Computed values

According to HSE06@PBE, CdS in P6$_3$mc (in the CdSe lattice) has a calculated smallest direct gap of 1.755 eV. Experiment gives unstrained CdS (P63mc) a band gap of 2.42 eV.

At the DFT-PBEsol level, Ga$_5$InN$_6$ in Cm shows a calculated smallest direct gap of 1.247 eV.

According to HSE06@PBE, SrPbZr$_2$O$_6$ in Pmm2 has a calculated smallest direct gap of 4.826 eV.

At the SCAN level, VOF$_3$ in P$\bar{4}$2$_1$m shows a calculated smallest direct gap of 3.601 eV.

According to HSE06@PBE, Sn$_2$HfGeSi$_2$N$_8$ in Cm (+1.6% strain applied along the [001] axis) has a calculated smallest direct gap of 2.145 eV.

At the DFT-PBEsol level, InNbO$_2$Te$_2$ in P2$_1$ (-2% strain applied along the [001] axis) shows a calculated smallest direct gap of 0.528 eV.

At the PBE0@PBE level, Zr$_2$As$_3$PS$_{12}$ in Pm (shear strain of +0.75% between the [001] and [010] directions) shows a calculated smallest direct gap of 2.681 eV.

According to HSE03, tridymite-type AlPO$_4$ in P6$_3$mc has a calculated smallest direct gap of 6.758 eV.

At the PBE+D3(BJ) level, Mg$_4$SSe$_2$Te in P3m1 shows a calculated smallest direct gap of 1.576 eV.

According to GFN1-xTB (tight binding), ordered Ge$_{0.25}$Si$_{0.75}$ in Cm (-1% strain applied along the [001] axis) has a calculated smallest direct gap of 0.374 eV.

According to PBE0@PBE, Ag$_2$PbO$_2$ in C2/c ((001) biaxial strain, ε = +3%) has a calculated smallest direct gap of 3.578 eV.

At the hybrid DFT (HSE06) level, GeBiSbTe4 in R3m (-2% biaxial strain in the (0001) plane) shows a calculated smallest direct gap of 0.450 eV. Experiment gives unstrained GeBiSbTe4 (trigonal, R-3m) a band gap of 0.2 eV.

At the GLLB-SC level, NaLiNb$_2$O$_6$ in R3 shows a calculated smallest direct gap of 5.576 eV.

According to PBE0, AlB3N4 in P-6m2 has a calculated smallest direct gap of 4.456 eV.

According to WC, Rb2Sn2Cl3I3 in Pmmm (remark: doubtful: the gap is so narrow that the bands may be crossed or inverted) has a calculated smallest direct gap of 0.120 eV.

At the DFT (r2SCAN) level, Al2CTe in R3m shows a calculated smallest direct gap of 0.940 eV.

According to GW (G0W0 from PBE), alpha-CsPbBr$_3$ has a calculated smallest direct gap of 2.577 eV.

According to GW (G0W0 from PBEsol), InAl$_2$Sb$_2$As in P3m1 has a calculated smallest direct gap of 0.774 eV.

At the HSE06@PBE level, In2GaAlN4 in P3m1 (+1.5% biaxial strain in the (11-20) plane, other dimensions held) shows a calculated smallest direct gap of 1.326 eV.

According to DFT-PBEsol, rocksalt RbF in Fm$\bar{3}$m has a calculated smallest direct gap of 5.748 eV. When it is measured, the band gap is 10.3 eV (NaCl structure).

At the rVV10 level, ordered W$_{0.25}$Mo$_{0.75}$O$_3$ in Pm shows a calculated smallest direct gap of 2.327 eV.

According to PBE0, CaCdF$_4$ in Cmmm (in the CaZnF$_4$ lattice) has a calculated smallest direct gap of 7.841 eV.

According to PBE+D3(BJ), zincblende AlP in F$\bar{4}$3m ((001) biaxial strain, ε = +0.8%) has a calculated smallest direct gap of 3.217 eV. In the lab, unstrained AlP (zincblende, F-43m) shows a smallest direct gap of 3.62 eV (298 K).

According to GW (G0W0 from PBE), wurtzite CuH has a calculated smallest direct gap of 1.563 eV.